Formula & Space group & Case & measured & Theory & Calculated E$_{g}$ [eV] \\
\hline
zinc-blende ZnS & F-43m & +1% biaxial strain in the (001) plane & unstrained ZnS (β, F-43m): band gap 3.54 eV (300 K) & DFT (r2SCAN) & 2.65 \\
Nb$_{5}$MoC$_{3}$N$_{3}$ & #156 & -1.5% (0001) biaxial strain & - & DFT-PBE & 0.00 \\
Ta$_{2}$NbSi$_{6}$ (tantalum niobium silicide) & #21 & +3% (001) biaxial strain & - & TPSS & 0.00 \\
germanium nitride & #159 & +1.5% (0001) biaxial strain & - & mBJ & 3.48 \\
ordered ZnS$_{0.5}$Se$_{0.5}$ & #186 & +2% (0001) biaxial strain & - & DFT-PBE & 1.31 \\
K$_{2}$PdC$_{2}$ (potassium palladium carbide) & #164 & - & optical gap 2.55 eV (at the absorption edge's inflection point, at an unstated temperature, by diffuse reflectance, on a powder) & DFT-PBE & 1.41 \\
rock-salt silver iodide & - & - & AgI (phase not stated): band gap 2.8 eV (direct) & hybrid DFT (HSE06) & 1.20 \\
MoSeTe & P-6m2 & +2.25% uniaxial strain along [1-100] & - & DFT (LDA) & 0.29 \\
PtCdSeTe & #123 & using the PtGeSeTe cell parameters & - & DFT-PBEsol & 0.00 \\
ScSbSe$_{3}$ & - & 2D slab & - & HSEsol & 1.55 \\
ilmenite-type manganese metastannate & - & +3% (0001) biaxial strain & - & DFT-PBEsol & 0.00 \\
lead bromide & #166 & - & PbBr2 (Pnma): band gap 4.23 eV (from exciton spectrum) & r2SCAN0 & 4.34 \\
W3MoO12 & I4mm & at 3 GPa & - & HSE06@PBE & 2.01 \\
ordered Cd$_{0.5}$Zn$_{0.5}$S & #156 & [11$\bar{2}$0] axis strained uniaxially by +2% & - & PW91 & 1.38 \\
1T-platinum disulfide & #164 & - & band gap 0.95 eV & r2SCAN+D3(BJ) & 0.76 \\
pyrochlore La2Hf2O7 & Fd-3m & - & La2Hf2O7 (Fd-3m): band gap 5.6 eV (film, photoconductivity) & r2SCAN0 & 7.22 \\
ZrVSi$_{2}$ (zirconium vanadium silicide) & #71 & - & - & vdW-DF-cx & 0.00 \\
10H-silicon carbide & #156 & - & SiC (6H): band gap 3.0 eV (approximate value) & rev-vdW-DF2 & 2.03 \\
Sc2BiO4I & P4/mmm & - & - & LDA (VWN) & 1.97 \\
Na$_{3}$BN$_{2}$ & #14 & +0.8% (100) biaxial strain & - & revTPSS & 1.79 \\
CsSnBr$_{2}$I & #38 & under uniaxial strain of +2% in the [001] direction, other dimensions fixed & unstrained CsSnBr2I (alloy, Pm-3m): band gap 1.65 eV (optical absorption onset) & rSCAN & 0.37 \\
W$_{2}$MoSi$_{4}$Ge$_{2}$ & #5 & - & - & DFT-PBEsol & 0.00 \\
Cd$_{3}$S$_{2}$Se & #156 & [0001] axis strained uniaxially by +1% & - & HSE06@PBE & 1.43 \\
ordered AlP$_{0.5}$Sb$_{0.5}$ & #160 & under an applied pressure of 6 GPa & - & DFT-PBEsol & 0.16 \\